Computed values

Ni2SiP [#61] (pH: 7) was studied in a Pourbaix diagram (r2SCAN, with tabulated energies of ions and oxides), where its Pourbaix decomposition energy at pH 7 and 0.6 V equals 3.18 eV atom⁻¹, its fraction of non-O, non-H atoms dissolved or released as gas at pH 7 and 0.6 V equals 38 % and its volume of oxygen-bearing solid decomposition products relative to the original volume at 0.6 V and pH 7 equals 2.9.

Experiment gives TeO2 (Pbca) a density of 5.75 g/cm³ (tellurite, X-ray). Experiment gives TeO2 (P41212) a cohesive energy of 3.57 eV per atom (heats of formation). β-tellurium dioxide [#61] was studied in r2SCAN, where its theoretical density equals 5.50 g/cm3 and its cohesive energy of the solid equals 3.67 eV atom⁻¹.

Within a learned potential (on structures that it relaxed and DFT didn't), Ni7Sc2O10 [#2] (ion: Cu, by: interstitial, directions: 1) is found to have a MLFF-predicted migration energy E_m of Cu_i along the easiest route of 4.01 eV.

Within r2SCAN+D4, GeMoSi2Te3O2F16 [#5] is found to have a theoretical density of 4.23 g/cm3 and an energy above the convex hull of competing phases of 45 meV atom⁻¹.

Within r2SCAN+rVV10, Zn4SeS3 [P-43m] is found to have a magnetic moment per atom of 0.00 Bohr magnetons per atom.

La3Ir2Zn [#62] was studied in r2SCAN, where its cell volume per atom equals 25.4 Å³/atom.

Within r2SCAN+rVV10, Nb4Mo10P7S14 [#150] is found to have a modulus of rigidity of 25 GPa and a Young's modulus of 67 GPa.

lithium hexafluorostannate [#162] was studied in r2SCAN+rVV10, where its electron effective mass for density of states calculations equals 0.79 mₑ, its density of states effective mass of holes m_dh equals 19.73 mₑ, its closest approach in energy of the next band to the lowest conduction band in the vicinity of the CBM equals 4.66 eV, its electron effective mass in the lightest direction equals 0.79 mₑ, its effective electron mass m_n* in the direction of largest mass equals 0.84 mₑ and its energy separation between the CBM and the opposite-spin conduction band edge equals 0.00 eV.